Simulation summary

1. C2H8IN (No. 12), at 4.5 GPa: HSE06+D3(BJ) lowest Γ-point phonon frequency excluding acoustic modes (imaginary reported as negative) 37.45 1/cm
2. PdSb (No. 63): GGA-PBEsol mean atomic volume 20 Å³ per atom; vs lab value: PdSb (P63/mmc): volume = 20.10 Å³/atom (diffraction)
3. Li2InBS4 (No. 40): r²SCAN mean atomic volume 19 Å³ per atom
4. ZrAuSb (Pnma): PET-OMat-S (machine-learned potential) ΔH_f -0.4 eV per atom
5. Zr3TiV2Ge4 (No. 38): HSE mean atomic volume 17 Å³ per atom
6. Sc4O (Cmce): MACE-MPA-0 (machine-learned potential) B_0 83 GPa
7. ZrPdAg (No. 107): MACE-MPA-0 (machine-learned potential) mean atomic volume 19 Å³ per atom
8. FeNi8Au2 (No. 12): EAM (force field) Voigt–Reuss–Hill shear modulus 49.74 GPa, Young's modulus (Voigt–Reuss–Hill average) 133.9 GPa, Poisson's ratio from the Hill-averaged bulk and shear moduli 0.346, longitudinal wave speed c_L in a polycrystal 4.280 km/s, transverse acoustic velocity v_T in polycrystalline form 2.076 km/s, Debye temperature from elastic constants 303.1 K